First-principles data

DFT-PBE run on YRe2SiC (Cmcm) finished: cell volume per atom = 15.7 A^3/atom
DFT-PBEsol run on α-LiGaO2 (R-3m), +2.4% uniaxial strain along [11-20], other dimensions held finished: mean nearest-neighbor separation = 2.035 Å, shortest bond length from O to its first coordination sphere = 1.998 Å, longest O–X distance (X = first-shell neighbor) = 2.167 Å
DFT-PBE run on InGaAl2N4 (P3m1), +3% uniaxial strain along [0001] finished: ⟨ε_⊥⟩ = -0.573 %
DFT-PBE run on PbSbAsO6 (P312), +2% biaxial strain in the (0001) plane finished: theoretical E_g^dir = 2.057 eV
Stillinger-Weber (force field) run on ordered MoSe0.5S1.5, atomically thin sheet, +1.6% biaxial strain in its plane finished: strain energy = 5.696 meV per atom, mean in-plane 2D stress (positive = tensile) = 1.904 N/m
DFT-PBEsol run on Ca2BiNbO6 (I4/m) finished: directionally averaged hole effective mass (harmonic mean) = 0.439 m_e
DFT (r2SCAN) run on Pb5SiC2 (P3m1), +1.5% biaxial strain in the (0001) plane, other dimensions held finished: theoretical electronic band gap = 0.00 eV
hybrid DFT (HSE06) run on Pb4SnS5 (I4/mmm), on the lattice of Pb4SnSe5 finished: theoretical electronic band gap = 0.71 eV [measured: unstrained Pb0.8Sn0.2S (alloy, Pnma): band gap 1.22 eV (295 K, diffuse reflectance)]
EAM (force field) run on hcp Ru, at 12 GPa finished: cell volume per atom = 13.4 A^3/atom [measured: Ru (P63/mmc) at ambient pressure: volume 13.57 Å³/atom (diffraction)]
DFT-PBE run on MgCdGa4O8 (F-43m), -1% biaxial strain in the (001) plane finished: static k value = 11.3
DFT (r2SCAN) run on Sr2HfTiO6 (Amm2) finished: a-axis length = 7.951 Å, lattice constant b = 5.724 Å, lattice parameter c = 5.768 Å, density = 6.295 g/cc, mean nearest-neighbor separation = 2.078 Å, longest Ti–X distance (X = first-shell neighbor) = 1.921 Å
DFT-PBE run on willemite-II Si3N4 (I-43d), +2% biaxial strain in the (001) plane finished: cell volume per atom = 9.9 A^3/atom [measured: unstrained Si3N4 (P63/m): volume 10.39 Å³/atom (200 K, diffraction)]